Computed values

Q: What does GGA-PBE give for Hf(TeO3)2 [P-3]?
A: The average volume per atom is 21.7 Å³ per atom.

Q: What does r²SCAN+D4 give for Au3IrI6 [R-3]?
A: The average volume per atom is 32.3 Å³ per atom.

Q: What does r2SCAN meta-GGA give for LiFePt₂ [Cmmm, #65]?
A: The average volume per atom is 13.4 Å³ per atom.

When Bi2PdO4 (P4/ncc) is measured, the volume is 15.68 Å³/atom (diffraction).
Task: estimate the r²SCAN+rVV10 result for Bi₂PdO₄ [P4/ncc, #130].
Answer: average volume per atom 15.5 Å³ per atom